Computed values

1. BiAsO4 (bismuth orthoarsenate) (I41/a, No. 88), -1% biaxial strain in the (110) plane: DFT-r2SCAN energy relative to the unstrained structure 1.535 meV atom⁻¹, average in-plane stress (tensile positive) -1.964 GPa
2. AuI2Rb3 (Immm, No. 71): DFT-HSE06 calculated minimum direct energy gap 3.935 eV
3. GeN2OSi (P21, No. 4): DFT-HSE06 calculated E_gap 5.5 eV
4. TaV2N (C2/m): rev-vdW-DF2 density of states within about 0.2 eV of the Fermi energy 0.608 states/eV per atom, average Fermi velocity 3.124 10⁵ m/s
5. CoNNi2Pd (P4/mmm, No. 123): AM05 (remark: not the ground state) net magnetization 0.0 Bohr magnetons per atom
6. spinel cadmium indium oxide: MACE-MPA-0 (machine-learned potential) lowest ω_opt(Γ) (< 0 if imaginary) 78.86 1/cm
7. Br3ClKNa2Tl (Pm, No. 6): DFT-PBEsol static dielectric constant 9
8. MoP2Si2Ta (P4mm, No. 99): AM05 density of states within about 0.2 eV of the Fermi energy 0.352 states/eV per atom
9. CuPbSc (F-43m, No. 216): DFT-PBEsol density of states within about 0.2 eV of the Fermi energy 0.175 states/eV per atom, average Fermi velocity 4.097 10⁵ m/s, isotropic shear modulus μ (Hill approximation) 50.22 GPa, Young's modulus E in the Hill approximation 125.9 GPa, second-order elastic constant C11 148.4 GPa, second-order elastic constant C12 53.66 GPa
10. Lu2RhZr (P4/mmm, No. 123), on the lattice of Hf2ZrRh: DFT-HSE06 (remark: without LO-TO splitting) highest optical phonon frequency at Γ 160 1/cm
11. Mo2RuTi (Immm, No. 71): PET-MAD-S 1.6 (machine-learned potential) incompressibility 172 GPa
12. MoNb2Ti (F-43m, No. 216): DFT-PBEsol second-order elastic constant C44 23.80 GPa, polycrystalline Poisson's ratio ν (Hill average) 0.412, longitudinal sound velocity vl (polycrystalline) 5.278 km s⁻¹, vt (polycrystal) 2.046 km s⁻¹, Debye temperature (elastic) 271.8 K [observed: MoNb2Ti (alloy, Im-3m): Debye temperature = 322 K (calorimetric, T^3 term of low-temperature heat capacity)]
13. PbO2 (plumbic oxide) (C2/m, No. 12), at 12 GPa: DFT-PBEsol lowest ω_opt(Γ) (< 0 if imaginary) 49.52 1/cm
14. NiCuAl2 (P3m1): rSCAN density of states within about 0.2 eV of the Fermi energy 0.390 states/eV per atom, average Fermi velocity 5.880 10⁵ m/s
15. C2HfSi (R3m, No. 160): DFT-PBEsol (remark: doubtful) effective mass of electrons 0.45 m_0
16. AuGeZn2 (P63/mmc, No. 194): OFR2 formation enthalpy 0.1 eV per atom